compound & space group & case & theory & result & expt. \\
\hline
Mo$_{2}$Si$_{3}$C$_{5}$ & R3m, #160 & - & r2SCAN & mean density of states in a window of roughly ±0.2 eV centred on E$_{F}$ 0.305 states/eV per atom & - \\
CaCd$_{2}$Zn$_{2}$Te$_{5}$ & R3m, #160 & ε_[0001] = +0.75%, uniaxial & PBEsol & theoretical minimum vertical band gap 0.668 eV & - \\
PtNO$_{2}$F$_{6}$ & Cmmm, #65 & at a pressure of 3 GPa & HSE06+D3(BJ) & largest single-site spin moment (m$_{max}$) 0.492 Bohr magnetons & - \\
TaTiNbAu & P4mm, #99 & - & r2SCAN+SOC & mean density of states in a window of roughly ±0.2 eV centred on E$_{F}$ 0.883 states/eV per atom & - \\
LiO$_{3}$ & Imm2, #44 & - & BLYP & mean density of states in a window of roughly ±0.4 eV centred on E$_{F}$ 0.268 states/eV per atom & - \\
Fe$_{2}$Al$_{3}$ & P$\bar{3}$m1, #164 & - & EAM (force field) & average volume per atom 16 Å^3/atom & - \\
Y$_{2}$ZnSb & Amm2, #38 & - & r2SCAN & total EPC strength λ 0.305; conduction-electron mean free path at 300 K 5.124 nm & - \\
Ga$_{3}$AlP$_{2}$As$_{2}$ & P3m1, #156 & - & OFR2 & average volume per atom 21 Å^3/atom & - \\
zinc-blende AlAs & F-43m & +1.5% uniaxial strain along [110] & GFN1-xTB (tight binding) & average volume per atom 22 Å^3/atom & unstrained AlAs (F-43m): volume = 22.67 Å³/atom (diffraction) \\
W3MoS4O4 & Pm & - & r2SCAN+D3(BJ) & m$_{e}$* 0.60 m_e & - \\
TiCrNiAl & F$\bar{4}$3m, #216 & - & HSE06 & largest single-site spin moment (m$_{max}$) 3.763 Bohr magnetons & - \\
MgYZn$_{2}$Pb & I$\bar{4}$m2, #119 & - & r2SCAN & ρ 6.952 g/cm^3; average nearest-neighbor distance ⟨d$_{NN}$⟩ 2.691 angstrom; cell length a 4.293 angstrom; length of lattice vector c 11.69 angstrom; mean Pb-site bond distance (CN = 8) 2.906 angstrom & - \\
TiCr$_{3}$Al$_{2}$ & P4/mmm, #123 & - & PBEsol & lowest optical phonon frequency at Γ (imaginary shown as negative) 157.1 1/cm & - \\
MgPtO$_{3}$ & Cmcm, #63 & - & B3LYP & theoretical E$_{gap}$ 3.6 eV & - \\
Al$_{4}$NP$_{2}$As & P$\bar{4}$m2, #115 & constrained to the Ga$_{4}$NP$_{2}$As lattice & LDA & theoretical E$_{gap}$ 0.8 eV & - \\
Li$_{2}$CdPbO$_{4}$ & I$\bar{4}$2m, #121 & - & r2SCANh & theoretical E$_{gap}$ 2.0 eV & - \\